DFT-PBEsol predicts that the FeMnP2(010) surface in Pmn2_1 (film 15.5 angstroms in thickness) has a net spin moment of 0.39 μB/atom.
DFT-PBE predicts that As2BGa in R3m has an E_form of 0.05 eV per atom.
PET-OMAD-S (machine-learned potential) predicts that the N3Sc2Y(10-10) surface in P-3m1 (film 5.6 angstroms in thickness) has a surface energy per unit area of 3.01 J m-2.
PBEsol+D3 predicts that a two-dimensional structure of BiSb3Se3Te3 in Cm (thickness 1 layer) (remark: doubtful) has an EA of 4.71 eV.
DFT (LDA) predicts that the C3NbTa2(010) surface in Immm (film 6.7 angstroms in thickness) (remark: doubtful) has a N(E) within ~0.2 eV of EF of 0.376 states/eV per atom.
PBE+D3(BJ) gives C2MnO6 in P2_1/c a unit-cell parameter a of 4.849 angstrom, a cell length b of 6.781 angstrom, a c of 7.765 angstrom, a calculated density of 2.301 g/cc, an average nearest-neighbor distance of 1.360 angstrom and a lattice angle β of the conventional cell of 98.58 °.
PBE+D3(BJ) predicts that neutral Va(Se) (site 2 of 3) in In4SSe3 in P3m1 (32 atoms per supercell) has a calculated largest energy gap near the Fermi level of 0.422 eV and a calculated energy separation between the highest filled and lowest empty states of 0.422 eV.
DFT-r2SCAN gives η-AuSn4 in Ccce a N(E) within ~0.2 eV of EF of 0.397 states/eV per atom.
DFT-PBE gives the (100) surface of In3Ga2As4Sb in Imm2 (4.2 Å film) a surface energy per unit area of 0.38 J m-2.
Measurements on TeZn (P63mc) find a band gap of 2.3 eV (nanostructure, micro-photoluminescence of single nanowires at room temperature). PBE+D3 gives wurtzite TeZn a calculated lowest direct band-gap energy E_dir of 1.302 eV.
DFT-PBEsol gives the Co2Rh2Ru(110) surface in I4/mmm (film 7.5 angstroms in thickness) an average nearest-neighbor distance of 2.431 angstrom, a distance between the top and bottom atomic planes of the slab of 5.566 angstrom and a minimum nearest-neighbour distance of 2.300 angstrom.
PBE+D3(BJ) predicts that Bi(Te) (site 3 of 3) in S3Sb4Te3 in P1 (on 1 of 9 sublattice sites) has a unit-cell parameter a of 4.077 angstrom, a cell length b of 7.052 angstrom, a c of 9.851 angstrom, a mean dopant-site bond length (CN = 3) of 3.005 angstrom and a volume change per atom of -0.429 %.
PET-OMat-S (machine-learned potential) gives Co6Ge2Si4Zr in P3m1 an E_form of -0.52 eV per atom.
DFT-PBE predicts that EuGa4 in I4/mmm has an E_form of -0.45 eV per atom.
DFT-PBEsol gives the (0001) surface of hcp Co in P63/mmc (18.1 Å film) a net spin moment of 1.68 μB/atom.
In the lab, Ge (Fd-3m) shows a volume of 22.64 Å³/atom (298 K, diffraction). GFN1-xTB (tight binding) predicts that Ge has an atomic volume of 24.4 Å3/atom.
PET-MAD-S 1.6 (machine-learned potential) gives the Au3Na2(100) surface in Immm (film 9.5 angstroms in thickness) a surface energy per unit area of 0.66 J m-2.
DFT-PBEsol predicts that Te(Sb) (site 2 of 7) in AsGaIn7Sb7 in P1 (on 1 of 14 sublattice sites) has a unit-cell parameter a of 4.573 angstrom, a cell length b of 7.878 angstrom, a c of 15.03 angstrom, a mean dopant-site bond length (CN = 4) of 2.926 angstrom and a volume change per atom of 0.976 %.
PET-OMat-S+D3(BJ) (machine-learned potential) predicts that NiClI in R3m has a G_Hill of 22.94 GPa, a modulus of elasticity (Hill average) of 59.00 GPa, an elastic tensor component C11 of 101.7 GPa, an elastic tensor component C12 of 34.32 GPa, an elastic tensor component C13 of 15.98 GPa and an elastic tensor component C33 of 83.47 GPa.
PBE0 gives ScGa2Al3N6 in Cm (remark: doubtful: it includes the strain energy of another functional's geometry) a ΔH_mix relative to GaAlN2 (R3m) and ScAlN2 (R3m) of 12.39 meV/atom.
DFT-PBE predicts that a neutral N interstitial in Ti2HfCN2 in I4/mmm (30-atom cell, from the pure elements) has an energy of formation of 2.65 eV.
DFT-PBE gives neutral In(Cu) in 3R-CuInO2 (-2% biaxial (0001) strain, 28-atom supercell, elemental reference states) an energy of formation of 0.19 eV.
SevenNet-l3i5 (machine-learned potential) gives Cd4Te3S in P-43m an E_form of -0.49 eV per atom.
BLYP predicts that the CuO3Sr2(100) surface in Immm (film 5.3 angstroms in thickness) (remark: doubtful: it includes the strain energy of another functional's geometry) has a surface energy per unit area of 1.60 J m-2.
DFT-PBEsol predicts that the C2HfSi(11-20) surface in P3m1 (film 8.4 angstroms in thickness) has a surface energy per unit area of 1.56 J m-2.
rev-vdW-DF2 gives the (11-20) surface of GaAl2SbAs2 in P3m1 (4.2 Å film) an EA of 3.82 eV.
PBE+D3(BJ) gives Pb(Sb) (site 3 of 3) in BiSbTe2 in P3m1 (on 1 of 9 sublattice sites) a unit-cell parameter a of 4.350 angstrom, a c of 23.77 angstrom, a mean dopant-site bond length (CN = 3) of 3.027 angstrom and a volume change per atom of 0.481 %.
DFT-PBE predicts that the (110) surface of monoclinic Nb6C5 in C2/m (4.5 Å film) has an average nearest-neighbor distance of 2.075 angstrom, a distance between the top and bottom atomic planes of the slab of 3.469 angstrom and a minimum nearest-neighbour distance of 2.027 angstrom.
In the lab, Se2Sn (P-3m1) shows a volume of 25.73 Å³/atom (diffraction). CHGNet 0.3.0+D3(BJ) (machine-learned potential) gives CdI2-type Se2Sn an atomic volume of 24.6 Å3/atom.
PBE+D3(BJ) predicts that a sheet of As in Cmce (2 layers) has an average nearest-neighbor distance of 2.480 angstrom, a thickness d from the bottommost to the topmost atom of 7.825 angstrom and an average interlayer spacing of 5.398 angstrom.
PET-OMAD-S (machine-learned potential) predicts that Mo2WSn6 in C222 has a G_Hill of 69.09 GPa, a modulus of elasticity (Hill average) of 177.6 GPa, a maximum zone-centre phonon frequency ω_max of the modelled cell of 211.5 cm^-1, a ΔH_mix relative to MoSn2 (P6222) and WSn2 (P6222) of -0.841 meV/atom, a Poisson's ratio from the Hill-averaged bulk and shear moduli of 0.285 and a longitudinal sound velocity vl (polycrystalline) of 4.673 km/s.
DFT (LDA) predicts that the (001) surface of CdO in Fm-3m (4.7 Å film) (remark: doubtful) has a N(E) within ~0.2 eV of EF of 0.075 states/eV per atom.